Computed values

When BiScO3 (C2) is measured, the volume is 13.73 Å³/atom (diffraction).
Q: What does r²SCAN give for BiScO3 (R3c)?
A: The mean atomic volume is 14 Å³ per atom.

Experiment gives InN (P63mc) a volume of 15.39 Å³/atom (diffraction).
Task: estimate the PBEsol result for InN (P-6m2).
Answer: mean atomic volume 13 Å³ per atom

Task: estimate the MACE-MPA-0 (machine-learned potential) result for distrontium stannate (Pbam).
Answer: mean atomic volume 15 Å³ per atom

Q: What does PBEsol give for CuPd₂Sc (I4/mmm)?
A: The mean atomic volume is 15 Å³ per atom.

Task: estimate the SevenNet-0 (machine-learned potential) result for Be₄HgSe₂Te₃ (R3m).
Answer: mean atomic volume 23 Å³ per atom

Task: estimate the r²SCAN result for CNTiW (Amm2).
Answer: mean atomic volume 10 Å³ per atom

Task: estimate the PBEsol result for CuV₅ (Cmmm).
Answer: mean atomic volume 13 Å³ per atom

Task: estimate the r²SCAN result for Al₆YZr (P-6m2).
Answer: mean atomic volume 18 Å³ per atom

Q: What does HSE06+D3(BJ) give for Au2CS3 (P21/m)?
A: The mean atomic volume is 20 Å³ per atom.

Task: estimate the HSE06+D3(BJ) result for Al4SeS5 (Cm).
Answer: mean atomic volume 19 Å³ per atom

Q: What does PBEsol give for BaGeIn (Pnma)?
A: The mean atomic volume is 29 Å³ per atom.

Q: What does PBEsol+D3(BJ) give for AgIn (P-1) (remark: doubtful: it relaxed to a cell whose proportions differ from the given one's by over 8%)?
A: The mean atomic volume is 19 Å³ per atom.